According to r²SCAN, monoclinic WMo8Pt3 in P2/m has a density of states N(E) averaged over approximately EF ± 0.4 eV of 0.796 states/eV per atom.
According to r²SCAN, monoclinic NaAuPbSe2 in P2/c has an enthalpy of formation of -0.7 eV atom⁻¹.
At the LDA level, a (11-20) slab of rhombohedral CoPtNi3 in R3m (thickness t = 5.1 Å) shows a theoretical VBM–CBM gap of 0.0 eV.
According to GGA-PBEsol, monoclinic PbCuF4 in C2/m has a magnetization M of 0.2 Bohr magnetons per atom.
According to r2SCAN+SOC, monoclinic BaIr2Ga5 in C2/m has a density of states N(E) averaged over approximately EF ± 0.4 eV of 0.425 states/eV per atom.
At the HSE level, orthorhombic ScHfPt4Si2 in Amm2 (remark: doubtful: it includes the strain energy of another functional's geometry) shows an enthalpy of formation of -1.3 eV atom⁻¹.
At the r2SCAN+rVV10 level, the (100) surface of Cu2GeSSe2 in Cmc21 (17.3 Å film) shows a surface energy per unit area of 0.4 J/m^2.
According to r²SCAN, a (100) slab of monoclinic RbCuO2 in C2/c (thickness t = 15.9 Å) has a surface energy per unit area of 0.5 J/m^2.
According to rSCAN, a sheet of tetragonal BiOCl in P4/nmm (1 layer) has an electron band mass of 0.29 mₑ.
At the optB88-vdW level, a (100) slab of tetragonal Y3Pd2 in P4/mbm (thickness t = 3.8 Å) (remark: doubtful: it includes the strain energy of another functional's geometry) shows a surface energy per unit area of 1.4 J/m^2.
At the GGA-PBEsol level, a neutral lithium interstitial defect (Li_i) in orthorhombic Rb2H2SeO2Cl4 in Cmc21 (44-site supercell) shows a total spin magnetic moment of the cell of 1 Bohr magnetons and a highest spin magnetic moment among all atomic sites of 0.199 Bohr magnetons.
According to r2SCAN+rVV10, a (010) slab of orthorhombic SrCuCo2F8 in Cmmm (thickness t = 7.2 Å) has a magnetization M of 0.6 Bohr magnetons per atom.
At the r2SCAN+rVV10 level, Fe substituting for Zn (site 3 of 4) in MgZn2O3 in Amm2 (1 in 8) shows a theoretical widest band gap in the vicinity of the Fermi level of 0.734 eV and a theoretical HOMO-LUMO gap of 0.000 eV. Experiment gives MgZn2O3 (alloy, P63mc) a band gap of 3.99 eV (film, optical transmission).
According to SevenNet-0 (machine-learned potential), a (100) slab of tetragonal Fe2B (diiron boride) in I4/mcm (thickness t = 10.0 Å) has a surface energy per unit area of 3.0 J/m^2.
According to r2SCAN+D3(BJ)-ATM, rhombohedral NbMo6 in R-3 has a density of states N(E) averaged over approximately EF ± 0.4 eV of 0.526 states/eV per atom.
At the HSE level, the (110) surface of Mg2Hf2Ti in I4/mmm (8.5 Å film) shows a theoretical VBM–CBM gap of 0.0 eV.
According to r²SCAN, orthorhombic AgRh3NiPt4 in Fmm2 has a magnetization M of 0.6 Bohr magnetons per atom.
According to SCAN+rVV10, K3RbCdP2 in R3m has an enthalpy of formation of -0.4 eV atom⁻¹.
According to HISS, a (100) slab of orthorhombic In2Ga3P4As in Imm2 (thickness t = 4.0 Å) has a theoretical VBM–CBM gap of 2.4 eV.
According to r²SCAN, tetragonal Cu3In in I4/mmm has a lattice parameter a of 3.884 Å, a lattice parameter c of 7.327 Å, a crystal density of 9.178 g/cm3, an average nearest-neighbour interatomic distance of 2.670 Å and a minimum interatomic distance of 2.670 Å.
According to HSE, tetragonal NiCu4 in I4/mmm has a density of states N(E) averaged over approximately EF ± 0.2 eV of 0.314 states/eV per atom.
According to r²SCAN, a substitutional oxygen impurity at the carbon site (O_C) in MAX-phase Ta2GaC (on 1 of 8 sublattice sites) has a substitution energy E_sub of -0.4 eV.
According to MS0, orthorhombic Cr3Au5 in Cmmm (remark: not the ground state; doubtful: it includes the strain energy of another functional's geometry) has an enthalpy of formation of 0.0 eV atom⁻¹.
According to r2SCAN+SOC, a (100) slab of tetragonal Pt3Cu4 in I4/mmm (thickness t = 4.1 Å) has a density of states N(E) averaged over approximately EF ± 0.2 eV of 0.820 states/eV per atom.
At the r²SCAN level, the (10-10) surface of Co2Ga2Ge in P-3m1 (10.2 Å film) shows a vacuum work function of 4.6 eV.
At the HSE level, a (001) slab of ScGaAl (thickness ≈ 8 Å, indices referred to the ordered cell, In substituted for the outermost Ga) shows a density of states N(E) averaged over approximately EF ± 0.2 eV of 0.389 states/eV per atom.
At the GGA-PBEsol level, triclinic Sc5Fe in P-1 shows an elastic-constant Debye temperature TD of 364.0 K.
At the HSE06+D3(BJ) level, a substitutional carbon impurity at the selenium site (C_Se) in cinnabar-type mercuric selenide in P3221 (on 1 of 12 sublattice sites) (remark: doubtful: it includes the strain energy of another functional's geometry) shows a substitution energy E_sub of 6.4 eV.
At the SCAN+rVV10 level, Zn3SnSe4 in I-42m shows an enthalpy of formation of -0.5 eV atom⁻¹.
According to BEEF-vdW, a (110) slab of tetragonal TaRh2Al in P4/mmm (thickness t = 8.1 Å) has a vacuum work function of 4.8 eV.
At the r2SCAN+rVV10 level, Na substituting for Ga in GaS in R-3m (1 in 14) shows a theoretical widest band gap in the vicinity of the Fermi level of 1.124 eV and a theoretical HOMO-LUMO gap of 1.124 eV. In the lab, GaS (3-layer polytype, R-3m) shows a band gap of 2.55 eV (film, room-temperature photoluminescence).
At the r²SCAN level, rhombohedral Y2SnN in R-3m shows a density of states N(E) averaged over approximately EF ± 0.2 eV of 0.265 states/eV per atom and an average band velocity magnitude at EF of 6.063 10⁵ m/s.